With DFT-PBEsol, we obtain for tetrataenite (FeNi) a K<sub>0</sub> of 205 GPa.
Calculations on trigonal TiTa<sub>5</sub>C<sub>6</sub> (P-3m1, No. 164) with PET-OMat-S (machine-learned potential) yield a G<sub>Hill</sub> of 180.2 GPa, an E<sub>VRH</sub> of 451.4 GPa, a C<sub>11</sub> of 536.5 GPa, a C<sub>12</sub> of 176.5 GPa, a C<sub>13</sub> of 204.1 GPa and a C<sub>33</sub> of 494.4 GPa. Experimentally, TiTa5C6 (alloy, Fm-3m) has a Young's modulus of 544 GPa.
With DFT-PBEsol, we obtain for Pb3Ge (C2/m) (on the lattice of Sn3Ge) an average distance from each atom to its closest neighbor of 3.011 Å and a mean distance d<sub>avg</sub> of the 6 nearest atoms from the Pb site of 3.174 Å.
With DFT-PBE, we obtain for a sheet of MnTiCl<sub>6</sub> (biaxially strained in plane by +1.2%) a net magnetic moment μ of 0.62 μB/atom.